{"compound": "Cu2InAlS4", "space_group": "I-4", "system": "Zn substituting for Cu (site 1 of 2), 1 in 8", "method": "SevenNet-l3i5 (machine-learned potential)", "substitutional energy [eV]": -0.31}
{"compound": "vacancy-ordered double perovskite Cl₆Rb₂Sn", "space_group": "#225", "method": "PBEsol", "volume [A^3/atom]": 28.6, "measured": "volume 28.94 Å³/atom (diffraction)"}
{"compound": "Ba₃O₇Ti₂", "space_group": "#42", "system": "N substituting for O (NO) (site 3 of 3), 1 of 14 replaced", "method": "r2SCAN0", "remark": "doubtful", "calculated width of the largest electronic gap close to E_F [eV]": 1.325}
{"compound": "ordered In₀.₅Ga₀.₅P₀.₅As₀.₅", "space_group": "#156", "system": "Pb substituting for In (PbIn), 1 of 9 replaced", "method": "HSE03", "largest atomic spin magnetic moment [Bohr magnetons]": 0.105}
{"compound": "ErNiRuSi₂", "space_group": "#119", "method": "MACE-MPA-0 (machine-learned potential)", "formation enthalpy [eV/atom]": -0.87}
{"compound": "Cs2KCrF6", "space_group": "Fm-3m", "method": "HSE06", "calculated band gap [eV]": 5.96}
{"compound": "BInSc₃", "space_group": "#166", "system": "N substituting for B (NB), 1 of 7 replaced", "method": "r²SCAN", "a [Å]": 6.572, "length of lattice vector c [Å]": 8.042, "average of the 6 shortest interatomic distances from the doping site [Å]": 2.270, "relative change in mean atomic volume [%]": -2.240}
{"compound": "(100)-oriented ε-Cu₃Sn surface", "space_group": "#59", "system": "6.4 Å thick film", "method": "PBE+D3(BJ)", "D(E) averaged from about 0.2 eV below to about 0.2 eV above E_F [states/eV per atom]": 0.390}
{"compound": "4H-CSi", "system": "Al substituting for Si (AlSi) (site 2 of 2), 1 of 16 replaced", "method": "MS2", "remark": "doubtful: it includes the strain energy of another functional's geometry", "substitutional energy [eV]": 1.72}
{"compound": "211 MAX phase AlCNb₂", "system": "Ga substituting for Al (GaAl), 12.5% Ga-doped", "method": "PBE", "D(E) averaged from about 0.4 eV below to about 0.4 eV above E_F [states/eV per atom]": 0.372}
{"compound": "Al₃N₂P", "space_group": "#156", "system": "neutral interstitial H atom (Hᵢ), 24-atom supercell", "method": "r²SCAN", "remark": "doubtful", "D(E) averaged from about 0.4 eV below to about 0.4 eV above E_F [states/eV per atom]": 0.064}
{"compound": "RbLiO", "space_group": "P63/mmc", "system": "(11-20) surface, 3.4 Å film", "method": "PBE+D3(BJ)", "remark": "doubtful: it includes the strain energy of another functional's geometry", "γ_surf [J/m2]": 0.40}
{"compound": "Hf₅N₇TiZr", "space_group": "#160", "method": "PBE", "a [Å]": 3.196, "length of lattice vector c [Å]": 54.69}
{"compound": "ordered PbSe₀.₅Te₀.₅", "space_group": "#2", "method": "PBEsol", "a [Å]": 4.429, "b [Å]": 7.655, "length of lattice vector c [Å]": 11.71}
{"compound": "ZrTiSi2", "space_group": "Pmc21", "system": "(010) surface, 10.3 Å film", "method": "PBEsol", "γ_surf [J/m2]": 2.53}
{"compound": "ordered EuSe₀.₂₅S₀.₇₅", "space_group": "#221", "method": "MACE-MPA-0 (machine-learned potential)", "volume [A^3/atom]": 26.1}